Calculated properties

InLiRbCsCl6 in R3m, no. 160 by PBEsol => calculated band gap 3.34 eV
hafnium titanate (110) surface in I4_1/amd, no. 141, thickness t = 9.5 Å by LDA => ionization energy 7.65 eV
Cd3SSeTe (100) surface in Imm2, no. 44, thickness t = 4.4 Å by PBE0@PBE => calculated band gap 3.08 eV
CoMnNa2As2 in P-4m2, no. 115 by PBEsol (remark: doubtful) => lattice constant a 3.882 Å, lattice constant c 6.993 Å
PtSeTe (11-20) surface in P3m1, no. 156, thickness t = 9.8 Å by LDA => density of states within about 0.2 eV of the Fermi level 0.414 states/eV per atom
Cr3Mo in Fm-3m by MACE-MPA-0 (machine-learned potential) => volume 13.0 Å³ per atom
dibarium nitride (10-11) surface in R-3m, no. 166, thickness t = 16.8 Å by AM05 => density of states within about 0.2 eV of the Fermi level 0.470 states/eV per atom
Ta4As3P in C2, no. 5 by PET-OMat-S (machine-learned potential) => volume 17.2 Å³ per atom
SrAuSi3 in I4mm by r2SCAN => lattice constant a 4.433 Å, lattice constant c 9.889 Å; vs expt.: a = 4.409, c = 9.947 Å
RuNiAl2 in P4/mmm, (110) surface, 6.4 Å film by vdW-DF-cx => work function 4.69 eV
NaNbO2 in P63/mmc, (11-20) surface, 4.5 Å film by PBE => ionization energy 2.70 eV
rhombohedral molybdenum disulfide, nanosheet, 1-layer slab by r2SCAN+rVV10 => ionization energy 6.13 eV; vs expt.: MoS2 (2H monolayer, P63/mmc): ionisation energy 6.02 eV (monolayer, UPS)